Calculated properties

## wurtzite HgTe (P6_3mc)
r²SCAN results
elastic constant C44: 11.01 GPa
Poisson's ratio (Hill average): 0.348
longitudinal speed of sound in a polycrystal: 2.732 km/s
transverse speed of sound in a polycrystal: 1.318 km/s
elastic Debye temperature: 134.0 K
experimental value: HgTe (F-43m): Poisson's ratio = 0.344 (isotropic average of measured elastic constants), longitudinal speed of sound = 2.76 km/s (298 K); HgTe (zincblende, F-43m): Debye temperature = 143 K (T → 0 limit, from elastic constants, ultrasonic pulse superposition)

## hexagonal AgIn3 (P-6m2)
r²SCAN results
formation energy: 0.05 eV per atom